We ran HSE06+D3 on Xe (Im-3m) and found that its mean atomic volume is 73 Å³/atom.

When LaPt₂As (I4̄2d) is calculated with r2SCAN-L, the mean atomic volume is 25 Å³/atom.

We ran r2SCAN+D3(BJ) on C₁₀H₁₆N₂Se₂ (P1̄) (under an applied pressure of 1 GPa) and found that its mean atomic volume is 10 Å³/atom.

We ran PBEsol on PtPd₂Cu₉ (I4/mmm) (I4/mmm atomic arrangement with 67% mixed pairs) and found that its mean atomic volume is 12 Å³/atom.

When K₂TeAt₆ (I4/m) is calculated with r2SCAN, the mean atomic volume is 46 Å³/atom.

When Pb₅S₂SeTe₂ (I4mm) (under an applied pressure of 1 GPa) is calculated with r2SCAN, the mean atomic volume is 30 Å³/atom.

When W₂AlInS₈ (C2/m) (C2/m atomic arrangement with 0% mixed pairs) is calculated with r2SCAN, the mean atomic volume is 20 Å³/atom.

When C₈H₆Te₂ (P2₁/c) (under an applied pressure of 0.5 GPa) is calculated with rVV10, the mean atomic volume is 13 Å³/atom.

When Mg₅FeNi₂O₈ (P4/mmm) is calculated with PBEsol (remark: not the ground state), the mean atomic volume is 9 Å³/atom.

We ran PBEsol on CuCoSnSe4 (Imma) and found that its mean atomic volume is 20 Å³/atom.

We ran SevenNet-l3i5 (machine-learned potential) on Cu₃AuLi₆ (C2) and found that its mean atomic volume is 14 Å³/atom.

When K2HfPoO6 (Fm-3m) is calculated with SCAN, the mean atomic volume is 14 Å³/atom.

We ran PET-OMat-S+D3(BJ) (machine-learned potential) on InGaPSb (P2221) (+3% biaxial strain in the (001) plane) and found that its mean atomic volume is 28 Å³/atom.

We ran PBEsol on scandium fluoride (Pm3̄m) (uniaxial strain ε = -2% along [110]) and found that its mean atomic volume is 16 Å³/atom. Experimentally, unstrained ScF3 (Pm-3m) has a volume of 16.15 Å³/atom (300 K, diffraction).

We ran SCAN+rVV10 on Cs2LaYO4 (P2/m) and found that its mean atomic volume is 20 Å³/atom.

We ran LDA on B2 ruthenium aluminide ((110)-plane biaxial strain: -1.6%) and found that its mean atomic volume is 13 Å³/atom. When unstrained RuAl (Pm-3m) is measured, the volume is 13.39 Å³/atom (diffraction).

When Mg₄Hf₄Cu₃AgIn₄ (P4̄3m) is calculated with PET-MAD-S 1.6 (machine-learned potential), the mean atomic volume is 19 Å³/atom.

We ran vdW-DF2 on HfSnS₂Te₂ (P3̄m1) and found that its mean atomic volume is 30 Å³/atom.

When Au6In5Bi (R32) (+4.5% uniaxial strain along [1-100]) is calculated with r2SCAN, the mean atomic volume is 23 Å³/atom.

We ran HSE06 on Cr₅B₃ (I4/mcm) ((001)-plane biaxial strain: +0.75%) and found that its mean atomic volume is 9 Å³/atom. In experiments on unstrained Cr5B3 (I4/mcm), the volume is 9.18 Å³/atom (diffraction).

When Ti₃CrSe₈ (P3̄m1) is calculated with r2SCAN+rVV10, the mean atomic volume is 22 Å³/atom.

When Ca₃Tl₄Al₂ (C2/m) is calculated with MS-PBEl, the mean atomic volume is 27 Å³/atom.

We ran HSE06 on BaSr₂Ca₃ (P4/mmm) ((100)-plane biaxial strain: +1%) and found that its mean atomic volume is 52 Å³/atom.

When LaZnAl2Sn (I4mm) is calculated with r2SCAN, the mean atomic volume is 22 Å³/atom.